rock salt PbTe / DFT-r2SCAN / V/N 35 A^3/atom; vs lab value: volume = 33.61 Å³/atom (298 K, diffraction)
trigonal Hf4S2Se3Te3 in P3m1, neutral Hf vacancy (site 4 of 4), supercell size: 36 atoms, reference: pure elements / r2SCAN+rVV10 (remark: doubtful: it includes the strain energy of another functional's geometry) / formation energy 5.0 eV
hexagonal PbTi3(0001) surface in P6_3/mmc, 9.5 Å slab / DFT-r2SCAN / E_surf 1.5 J m-2
monoclinic MoWTaS6 in Cm / rVV10 / V/N 19 A^3/atom
rhombohedral BiNaS2 in R-3m, neutral S antisite on the Bi site, supercell of 28 atoms / DFT (LDA) / calculated maximum gap around the Fermi energy 0.559 eV / calculated HOMO-LUMO energy gap ΔEHL 0.060 eV; vs lab value: BiNaS2 (alloy, Fm-3m): band gap = 1.4 eV (nanostructure, optical absorption)
tetragonal NiRuHf2(110) surface in P4/mmm, 8.9 Å slab / WC (remark: doubtful: it includes the strain energy of another functional's geometry) / E_surf 2.2 J m-2
LaYSc2O6 in R3 / SevenNet-0 (machine-learned potential) / bulk modulus B 116 GPa
lautite (CuAsS) in Pnma / BLYP / calculated bandgap energy 0.0 eV
Li6GeMoO8 in P2, neutral Li vacancy (site 5 of 6), 32-atom cell / DFT-PBE (remark: doubtful) / net magnetic moment of the simulation cell (spin only) 0.352 μ_B / maximum local spin moment 0.066 μ_B
tetragonal NbTiO4(100) surface in I-4m2, 3.9 Å slab / DFT-PBE (remark: doubtful: it includes the strain energy of another functional's geometry) / E_surf 0.5 J m-2
hexagonal MoN in P6_3/mmc, substitutional Nb on the Mo site (site 1 of 2), (0001)-oriented, in-plane biaxial strain of -0.8%, 1 of 16 sites doped / PET-OMat-S (machine-learned potential) / substitution energy E_sub -1.3 eV
trigonal LiAg2Cl2Br(11-20) surface in P3m1, 5.8 Å slab / LAK / ionization energy 6.7 eV
rhombohedral InSbSe3 in R3m, two-dimensional structure, 2-layer / r2SCAN+D3(BJ) (remark: doubtful) / EA 5.4 eV
SnGeSi2O8 in Cmm2, neutral O vacancy (next to 1 Ge and 2 Si), 24-atom cell, from the pure elements / DFT-PBE / formation energy 4.2 eV
Co5Pd2 in C2/m / DFT-PBE / unit-cell edge length a 4.531 angstrom / b-axis lattice constant 2.612 angstrom / cell length c 14.73 angstrom / ρ_calc 9.719 g/cm³ / average distance from each atom to its closest neighbor 2.499 angstrom / mean bond length at the Pd site for 12-fold coordination 2.645 angstrom
tetragonal Cr2ZnS4 in I4_1/amd, substitutional As on the S site, sublattice concentration 1/16 / DFT-PBE (remark: doubtful: the moment doesn't fit the electron count, so bands are partly filled on this k-mesh) / calculated HOMO-LUMO energy gap ΔEHL 0.000 eV
orthorhombic MoSeTe in Pmma, substitutional In on the Mo site (next to 2 Se and 4 Te), sublattice concentration 1/8 / DFT (LDA) / calculated HOMO-LUMO energy gap ΔEHL 0.000 eV
monoclinic GaIn4As5 in Cm, substitutional Hg on the In site (site 4 of 4), sublattice concentration 1/12 / DFT-r2SCAN / unit-cell edge length a 7.376 angstrom / b-axis lattice constant 4.263 angstrom / cell length c 17.55 angstrom / mean dopant-site bond length (CN = 4) 2.628 angstrom / lattice volume change on a per-atom basis -0.172 %
trigonal Ga2Cd in P-3m1, substitutional Al on the Ga site, sublattice concentration 1/18 / DFT-PBE (remark: doubtful) / substitution energy E_sub 0.2 eV
Cd4HgS5 in R3m, (11-20) surface, 6.2 Å film / PBEsol+D3(BJ) (remark: doubtful: it includes the strain energy of another functional's geometry) / E_surf 0.7 J m-2
Sb, (0001) film, about 15 Å thick, with As for the outermost Sb / DFT-PBEsol / WF 4.9 eV
monoclinic TiS3 in P2_1/m / PBE+D3(BJ) / calculated maximum gap around the Fermi energy 0.240 eV / calculated HOMO-LUMO energy gap ΔEHL 0.240 eV; vs lab value: band gap = 1.07 eV (optical absorption)
monoclinic YLu3O6 in Pm / DFT (LDA) / calculated bandgap energy 4.3 eV
rhombohedral AlSc3N4(11-20) surface in R-3m, 6.3 Å slab / DFT-PBE / EA 2.5 eV